Simulation summary

Within DFT (r2SCAN), O$_6$Ru$_2$Sr [P6$_3$/mcm, hexagonal] is found to have an elastic stiffness c44 of 30.75 GPa, a Poisson's ratio (Hill) of 0.347, a polycrystalline P-wave velocity of 5.422 km/s, a S-wave velocity of the polycrystalline material of 2.627 km/s and a Debye temperature from elastic constants of 367.1 K.

Within AM05, Sn2C3Si3 [Amm2] is found to have a density of states N(E) averaged over approximately E$_F$ ± 0.2 eV of 0.303 states/eV per atom.

Ag$_2$Cu$_4$Ni [R3m, rhombohedral] (at 10 GPa) was studied in DFT (r2SCAN), where its atomic volume equals 12 Å3/atom.

Co$_3$Fe [Pmmn, orthorhombic] was studied in PET-OMat-S (machine-learned potential), where its atomic volume equals 11 Å3/atom.

Cd$_2$Hg$_2$MgTe$_5$ [Imm2, orthorhombic] was studied in DFT (r2SCAN), where its effective mass of electrons equals 0.07 m0.

Mg6GeO8 [Fm-3m] (-0.8% biaxial strain in the (001) plane) was studied in DFT (r2SCAN), where its ΔE vs. the undeformed cell equals 1.422 meV per atom and its average in-plane stress (tensile positive) equals -2.628 GPa.

Within HLE16, Sr2IrO4 [P4/mmm] (-3% biaxial strain in the (100) plane, other dimensions held) is found to have a max. atomic spin moment m$_s$ of 1.605 Bohr magnetons. When unstrained Sr2IrO4 (tetragonal layered perovskite, I41/acd) is measured, the ordered moment is 0.208 μB (single crystal, for Ir, 4 K, single-crystal neutron diffraction).

Within DFT-PBEsol, ClHOSr [P6$_3$mc, hexagonal] is found to have a ΔE$_f$ of -2.2 eV/atom.

CaPbSSe [P4mm, tetragonal] was studied in DFT (LDA), where its harmonic average of the effective mass of holes over crystal directions equals 0.089 m0.

Within DFT (r2SCAN), CsAlAsH [P3m1] (+0.8% biaxial strain in the (0001) plane) is found to have a harmonic average of the effective mass of holes over crystal directions of 1.159 m0, a ΔE vs. the undeformed cell of 0.879 meV per atom and an average in-plane stress (tensile positive) of 0.707 GPa.

CS2 [R-3c] was studied in r2SCAN+rVV10, where its harmonic average of the effective mass of holes over crystal directions equals 2.422 m0.

C$_4$MoSiW$_2$ [P3m1, trigonal] (-1% biaxial strain in the (0001) plane) was studied in r2SCAN-L, where its density of states N(E) averaged over approximately E$_F$ ± 0.4 eV equals 0.507 states/eV per atom.